{"compound": "Ni3Cu2Al5", "space_group": "No. 12", "method": "r2SCAN meta-GGA", "remark": "doubtful: it includes the strain energy of another functional's geometry", "energy of mixing ΔE_mix (reference states: AlCu and AlNi, both in space group C2/m) [meV atom⁻¹]": -19.72}
{"compound": "Ni3Al4", "space_group": "P-1", "system": "neutral Ni vacancy (8-fold site), 35-atom cell, Al-rich", "method": "DFT-LDA", "remark": "doubtful: it includes the strain energy of another functional's geometry", "ΔE_f [eV]": 0.77}
{"compound": "Ga2Al2Te2SeS", "system": "2D slab", "method": "DFT-LDA", "remark": "doubtful: it includes the strain energy of another functional's geometry", "formation enthalpy [eV/atom]": -0.46}
{"compound": "anatase-type zirconium oxide(100) surface", "space_group": "No. 141", "system": "10.1-Å-thick slab", "experiment": "bulk ZrO2 (phase not stated): band gap = 5.6 eV", "method": "HSE06@PBE", "computed band gap [eV]": 5.67}
{"compound": "Fe3GeC", "space_group": "No. 221", "method": "DFT (PBEsol)", "computed band gap [eV]": 0.00}
{"compound": "MoTaSSe3", "space_group": "No. 156", "system": "Br substitutional on S, 1 in every 4 substituted", "method": "r2SCAN meta-GGA", "remark": "doubtful: it includes the strain energy of another functional's geometry", "substitution energy [eV]": 0.89}
{"compound": "ordered In0.25Ga0.75Se", "space_group": "No. 156", "system": "neutral Ga monovacancy (site 1 of 3), (0001) biaxial strain ε = -1%, 32-atom cell, relative to the pure elements", "method": "PBE+D3(BJ)", "ΔE_f [eV]": 2.47}
{"compound": "Rh2O3", "space_group": "R-3c", "system": "neutral O vacancy, 40-atom cell, Rh-rich", "method": "r2SCAN meta-GGA", "ΔE_f [eV]": 1.73}
{"compound": "Si2GeSn", "space_group": "R3m", "system": "Mg substituting for Sn, 1 in 7", "method": "DFT (PBEsol)", "remark": "doubtful", "substitution energy [eV]": 1.29}
{"compound": "tritantalum pentanitride (Ta3N5)", "space_group": "No. 63", "experiment": "formation enthalpy = -849.8 kJ/mol (powder, high-temperature oxide melt drop solution calorimetry)", "method": "DFT (PBE)", "remark": "doubtful: it includes the strain energy of another functional's geometry", "formation enthalpy [eV/atom]": -1.01}
{"compound": "CdAg2Li", "space_group": "No. 123", "method": "PBE+D3(BJ)", "remark": "doubtful: it includes the strain energy of another functional's geometry", "formation enthalpy [eV/atom]": -0.17}
{"compound": "CdCaI4", "space_group": "No. 10", "system": "2D slab, 1L nanosheet", "method": "PBE+D3(BJ)", "EA [eV]": 4.06}
{"compound": "M-type lutetium orthotantalate(010) surface", "space_group": "No. 15", "system": "5.4-Å-thick slab", "method": "DFT (PBE)", "E_vac − E_VBM [eV]": 7.14}
{"compound": "L10 PtPd(101) surface", "space_group": "No. 123", "system": "6.8-Å-thick slab", "method": "DFT (PBE)", "γ_surf [J/m²]": 1.47}
{"compound": "SnKAs", "space_group": "No. 186", "experiment": "volume = 31.13 Å³/atom (diffraction)", "method": "DFT (PBEsol)", "V/N [Å^3/atom]": 30.8}
{"compound": "Zn2Mg2S3Se", "space_group": "No. 156", "system": "As substitutional on Se, 1 in every 4 substituted", "method": "DFT (PBEsol)", "remark": "doubtful: the moment doesn't fit the electron count, so bands are partly filled on this k-mesh", "total magnetization of the cell [μB]": 0.556, "maximum atom-resolved spin moment [μB]": 0.119}
{"compound": "AlCoNi(110) surface", "space_group": "No. 216", "system": "7.8-Å-thick slab", "method": "MACE-MPA-0 (machine-learned potential)", "γ_surf [J/m²]": 1.45}
{"compound": "TlGa3Ge4Te4", "space_group": "Cm", "system": "sheet, 2 layers", "method": "PBE+D3(BJ)", "remark": "doubtful", "E_vac − E_VBM [eV]": 4.48}
{"compound": "Al3GaPN3", "space_group": "P63mc", "method": "PET-MAD-S 1.6+D3(BJ) (machine-learned potential)", "transverse elastic wave velocity in the polycrystal [km s⁻¹]": 4.922, "Debye temperature (elastic) [K]": 701.3}
{"compound": "WTaS4", "space_group": "No. 187", "system": "As substitutional on S (next to 3 Ta), 1 in every 16 substituted", "method": "rev-vdW-DF2", "density of states N(E) averaged over approximately E_F ± 0.4 eV [states/eV per atom]": 0.369}
{"compound": "ordered Hg0.2Zn0.8Te", "space_group": "No. 82", "method": "HSE06@PBE", "computed largest energy gap near the Fermi level [eV]": 1.763, "computed E_gap (HOMO-LUMO) [eV]": 1.763}
{"compound": "chalcopyrite magnesium silicon diphosphide(110) surface", "system": "4.1-Å-thick slab", "method": "DFT-LDA", "E_vac − E_VBM [eV]": 5.90}
{"compound": "Ba3HfTi2O9", "space_group": "Pmm2", "system": "neutral O vacancy (site 3 of 6), 30-atom cell, from the pure elements", "method": "DFT (PBE)", "ΔE_f [eV]": 5.48}
{"compound": "Ni3Cs2Se4", "space_group": "No. 69", "method": "DFT-LDA", "remark": "doubtful: it includes the strain energy of another functional's geometry", "formation enthalpy [eV/atom]": -0.63}